- Heusler LiIrGa₂: DFT-PBEsol average volume per atom 13.7 A^3/atom; vs observed: volume 13.53 Å³/atom (diffraction)
- tantalum niobium nitride (Ta₄Nb₂N₃) in #8: DFT (r2SCAN) average volume per atom 13.4 A^3/atom
- strontium niobium titanium oxide (Sr₂NbTiO₆) in #123: DFT-PBEsol average volume per atom 12.4 A^3/atom
- silicon carbide (SiC) in #160: DFT (r2SCAN) average volume per atom 10.7 A^3/atom; vs observed: SiC (P3m1): volume 10.34 Å³/atom (diffraction)
- In₂GaNAs₂ in #44: DFT-PBE average volume per atom 22.4 A^3/atom
- Bi₃SbSeTe₅ in #8: PET-MAD-S 1.6 (machine-learned potential) average volume per atom 34.6 A^3/atom
- SiGe in #166: SevenNet-l3i5 (machine-learned potential) average volume per atom 21.9 A^3/atom
- Al₅P₃As₂ in #160: PET-OMat-S+D3(BJ) (machine-learned potential) average volume per atom 21.2 A^3/atom